{"compound": "WTaGe2Si2", "space_group": "#8", "method": "PBEsol", "phonon-limited resistivity at 300 K [μΩ cm]": 15}
{"compound": "BaZn2PtAu", "space_group": "#107", "method": "PBEsol", "bulk modulus [GPa]": 78}
{"compound": "Sc2Al3", "space_group": "#83", "method": "PET-MAD-S 1.6 (machine-learned potential)", "remark": "without LO-TO splitting", "highest zone-center phonon [cm⁻¹]": 318}
{"compound": "PbSnSSe", "space_group": "#10", "method": "HSEsol+SOC", "volume [Å³ per atom]": 26}
{"compound": "RbCa2Cl5", "space_group": "Immm", "system": "+3.6% shear strain between [010] and [100]", "method": "HSE06", "remark": "without LO-TO splitting", "highest zone-center phonon [cm⁻¹]": 245}
{"compound": "CuMnAs", "space_group": "#129", "system": "(001)-plane biaxial strain: -1%", "measured": "CuMnAs (tetragonal Cu2Sb type, P4/nmm): ordered moment 3.6 μB (film, for Mn, 300 K, neutron diffraction)", "method": "PBEsol+SOC", "remark": "not the ground state", "density of states within about 0.2 eV of the Fermi level [states/eV per atom]": 0.629, "largest spin moment on one atom [μB]": 2.682, "largest orbital moment on one atom, in size [μB]": 0.014}
{"compound": "SnCl2", "space_group": "C2/m", "system": "-1.2% biaxial strain in the (100) plane", "method": "r2SCAN+rVV10", "energy relative to the unstrained cell [meV/atom]": 0.632, "mean in-plane stress, positive in tension [GPa]": -0.311}
{"compound": "Li3AgGe2O6", "space_group": "P21", "method": "r2SCAN", "electron effective mass [electron masses]": 0.45}
{"compound": "Ru3CuAl2", "space_group": "#123", "method": "PBEsol", "theoretical band gap [eV]": 0.0}
{"compound": "YCo2Sn", "space_group": "#225", "method": "r2SCAN", "remark": "without LO-TO splitting", "highest zone-center phonon [cm⁻¹]": 216}
{"compound": "CsLiMnTe2", "space_group": "#119", "system": "+1.6% biaxial (001) strain at constant perpendicular cell length", "method": "r2SCAN", "remark": "not the ground state", "magnetic moment [μB per atom]": 1.0}
{"compound": "InGeSbS", "space_group": "#156", "method": "PET-OMAD-S+D3(BJ) (machine-learned potential)", "bulk modulus [GPa]": 39}
{"compound": "Ga5Al3Sb4As4", "space_group": "#38", "method": "HSE06", "density [g/cm³]": 4.868, "mean distance to the nearest neighbour [Å]": 2.533, "lattice constant a [Å]": 4.184, "lattice constant b [Å]": 16.74, "lattice constant c [Å]": 11.85, "mean distance from Sb to its 4 nearest neighbours [Å]": 2.625}
{"compound": "CdNiC2O6", "space_group": "#148", "method": "LDA", "remark": "doubtful", "hole mass (harmonic mean over directions) [m_e]": 5.471}
{"compound": "MgSn3", "space_group": "#221", "method": "PBEsol", "remark": "without LO-TO splitting", "highest zone-center phonon [cm⁻¹]": 152}
{"compound": "PbSi3", "space_group": "#42", "system": "fixed SnSi3 cell", "method": "LDA", "density of states within about 0.2 eV of the Fermi level [states/eV per atom]": 0.068}